First-principles data

1. Nb3Ti2Mo [Amm2]: r2SCAN mean atomic volume 17.2 A^3/atom
2. L12 Fe3Ga [Pm-3m]: optB86b-vdW mean atomic volume 11.9 A^3/atom; vs lab value: volume 12.45 Å³/atom (diffraction)
3. SrAs3 [C2/m, monoclinic]: r2SCAN mean atomic volume 26.0 A^3/atom
4. Al3Ga2As5 [Imm2]: PBEsol mean atomic volume 22.8 A^3/atom
5. Zr2PtPd [Amm2, orthorhombic]: r2SCAN mean atomic volume 19.1 A^3/atom
6. CsK2AsO4 [I-42m, tetragonal]: r2SCAN mean atomic volume 20.1 A^3/atom
7. TiCo2Al3 [P4/mmm]: OFR2 mean atomic volume 12.7 A^3/atom
8. Sn11C [P3m1, trigonal]: HSE06 mean atomic volume 31.9 A^3/atom
9. AlPt [Pmma, orthorhombic]: HSE06 mean atomic volume 14.4 A^3/atom
10. SrMn2Bi2 [I4/mmm, tetragonal], at a pressure of 0.5 GPa: SevenNet-0 (machine-learned potential) (remark: doubtful: it relaxed to a cell whose proportions differ from the given one's by over 8%) mean atomic volume 25.9 A^3/atom
11. BaSr [Cmmm, orthorhombic]: LDA mean atomic volume 50.7 A^3/atom
12. Ti3W3Al2C4 [P3m1, trigonal]: PBEsol mean atomic volume 12.0 A^3/atom
13. Mg3Ni4Pd2Sb3 [Imm2]: PBEsol mean atomic volume 15.1 A^3/atom
14. CaAu2GeS4 [I222, orthorhombic]: PBEsol (remark: doubtful: it relaxed to a cell whose proportions differ from the given one's by over 8%) mean atomic volume 22.7 A^3/atom
15. NbGa [Cmcm, orthorhombic]: HSEsol mean atomic volume 16.0 A^3/atom
16. MgBi2O6 [P42/mnm, tetragonal], [001] axis strained uniaxially by +1%: N12 mean atomic volume 12.7 A^3/atom
17. MgLa2GeO6 [R-3, rhombohedral], at a pressure of 10 GPa: r2SCAN mean atomic volume 11.1 A^3/atom
18. FrNaHgS2 [I-4m2, tetragonal]: PBEsol mean atomic volume 27.6 A^3/atom
19. Cs2ZrCl6 [P-3m1, trigonal], [1-100] axis strained uniaxially by +1.5%: MS1 mean atomic volume 33.4 A^3/atom; vs lab value: unstrained Cs2ZrCl6 (Fm-3m): volume 31.50 Å³/atom (diffraction)
20. InAl3Sb4 [P3m1, trigonal]: HSE06 mean atomic volume 30.7 A^3/atom
21. Si4GeSn3 [Pmm2, orthorhombic], at a pressure of 1 GPa: r2SCAN mean atomic volume 25.1 A^3/atom
22. Ru3Pt2Ni [P4/mmm, tetragonal]: HSE06 mean atomic volume 13.4 A^3/atom
23. LaSc2InN4 [Pmmm, orthorhombic]: PBEsol mean atomic volume 13.4 A^3/atom
24. In3Ga2As4P [R3m, rhombohedral]: PBEsol mean atomic volume 25.4 A^3/atom